According to PBE+D3(BJ), a nanosheet of ScSbSeTe₂ in No. 160 (2-layer stack) (remark: doubtful) has a work function φ of 3.27 eV.
According to GGA-PBE, CoNiCu intermetallic in No. 156 has a DOS within ~0.4 eV of E_F of 1.069 states/eV per atom, a spin polarization ratio near the Fermi energy of -66.00 % and a largest local spin magnetic moment μ_spin of 1.744 μ_B.
According to GGA-PBE, the 4H-Ag (101̄0) surface (10.2 Å thick film) has a surface energy of 0.78 J/m². Experiment gives Ag (Fm-3m) a mean surface energy of 1.12 J/m² (at the melting point).
At the revPBE+D3(BJ) level, a nanosheet of ordered InTe₀.₅Se₀.₂₅S₀.₂₅ (remark: doubtful) shows an IP of 5.31 eV.
At the GGA-PBEsol level, a neutral Ti interstitial in Ti2CSn MAX phase in P63/mmc (32-atom cell, from the pure elements) (remark: doubtful: it includes the strain energy of another functional's geometry) shows an E_form of 5.54 eV.
According to GGA-PBEsol, the (100) surface of Pd3Ag in I4/mmm (5.8 Å film) has a surface energy of 1.72 J/m².
At the GGA-PBEsol level, tantalum at the tungsten position in TiWCS in No. 187 (on 1 of 8 sublattice sites) shows a DOS within ~0.4 eV of E_F of 0.429 states/eV per atom.
According to WC, the strontium zirconium ruthenium oxide Sr₂ZrRuO₆ in No. 87 (remark: doubtful: it includes the strain energy of another functional's geometry) has an enthalpy of formation of -2.65 eV atom⁻¹.
At the GGA-PBE level, the α-Bi₂Pd (0 1 0) surface (8.7 Å thick film) shows a work function φ of 4.18 eV.
At the r²SCAN level, ordered Hf₀.₂₅Zr₀.₂₅Ti₀.₅O₂ in No. 1 shows a theoretical band gap of 3.28 eV.
According to LAK, a nanosheet of GeSb₂Se₄ in No. 160 (1 ML) (remark: doubtful) has a conduction band minimum below the vacuum level of 4.36 eV.
At the LDA (VWN) level, a (0001) slab of Cu₃Sn intermetallic in No. 194 (4.2 Å thick film) shows a DOS within ~0.2 eV of E_F of 0.501 states/eV per atom.
At the HSE06@PBE level, the ordered Mg₀.₅Hg₀.₅Te (112̄0) surface in No. 160 (6.9 Å thick film) shows a conduction band minimum below the vacuum level of 3.70 eV.
At the HSE06@PBE level, a (0001) slab of strontium cadmium phosphide SrCd₂P₂ in No. 164 (14.6 Å thick film) shows a conduction band minimum below the vacuum level of 3.24 eV.
At the HSE03 level, a sheet of ZrTiTe3Se (remark: doubtful: it includes the strain energy of another functional's geometry) shows an enthalpy of mixing from the two-dimensional end members ZrTiSe₄ and ZrTiTe₄ of the same structure type of 11.51 meV atom⁻¹.
At the HSE03 level, ferroelectric LiTaO₃ shows a theoretical band gap of 4.98 eV. As measured, LiTaO3 (R3c) has a band gap of 4.8 eV.
At the GGA-PBE level, the pyrite-type PtBi₂ (0 0 1) surface (6.7 Å thick film) (remark: doubtful: it includes the strain energy of another functional's geometry) shows a surface energy of 0.61 J/m².
According to r²SCAN, Se substituting for As (site 2 of 5) in In6PAs5 in P3m1 (1 in 20) has a lattice parameter a of 4.311 Å, a c lattice constant of 21.08 Å, a ⟨d_NN⟩ (dopant site, 4-fold coordination) of 2.756 Å and a change in cell volume per atom of 0.925 %.
According to LAK, aluminum at the germanium position (next to 2 S and 1 Se) in a sheet of ordered GeS₀.₅Se₀.₅ (6.25% Al doping) (remark: doubtful) has a work function φ of 3.90 eV.
According to GGA-PBEsol, copper at the nickel position (site 2 of 2) in Ru₃IrNi₂Al₆ intermetallic in No. 99 (on 1 of 4 sublattice sites) has a lattice parameter a of 4.168 Å, a c lattice constant of 8.907 Å, a ⟨d_NN⟩ (dopant site, 8-fold coordination) of 2.593 Å and a change in cell volume per atom of 0.706 %.
At the GGA-PBEsol level, Li₂GeO₃ in No. 36 shows an ε_s of 6.8. In experiments on it, the static permittivity is 6.36 (powder, Hakki-Coleman microwave resonator).
At the DFT-LDA level, a nanosheet of ε-GaSe (1 ML) shows a conduction band minimum below the vacuum level of 4.18 eV. In the lab, GaSe (phase not stated) shows an electron affinity of 3.35 eV.
At the DFT-LDA level, the hexagonal InN (101̄0) surface (9.2 Å thick film) shows an IP of 5.45 eV.
According to GGA-PBEsol, InGa2Al2Sb5 in R3m has a lowest q = 0 optical phonon frequency ν_opt (minus sign if imaginary) of 27.23 cm-1.